Computed values

Task: estimate the PBE result for cubic GeTiO3.
Answer: calculated band gap 2.09 eV

Task: estimate the GFN1-xTB (tight binding) result for B3N2As (Imm2).
Answer: calculated band gap 3.03 eV

Q: What does PBEsol give for Hf2Ge (I4/mcm)?
A: The calculated band gap is 0.00 eV.
As measured, Hf2Ge (I4/mcm) has a band gap of 0 eV (metallic, no gap).

Task: estimate the HSEsol result for Sc2Sn2O7 (Fd-3m).
Answer: calculated band gap 4.43 eV

Q: What does LDA give for InGa3TeSe3 (P3m1) (biaxial ε∥ = +3%, (0001) plane) (remark: doubtful: the gap is so narrow that the bands may be crossed or inverted)?
A: The calculated band gap is 0.09 eV.

Task: estimate the PBE result for Cs2Tl2I3Cl3 (R3m) (+1% biaxial strain in the (0001) plane).
Answer: calculated band gap 0.65 eV

Task: estimate the GW (G₀W₀@PBE) result for Ga2InP3 (P3m1) (biaxial ε∥ = -1.5%, (0001) plane).
Answer: calculated band gap 1.75 eV

Q: What does PBE give for orthorhombic ZnSiN2 (Pna21) (uniaxial strain ε = -3% along [001])?
A: The calculated band gap is 3.43 eV.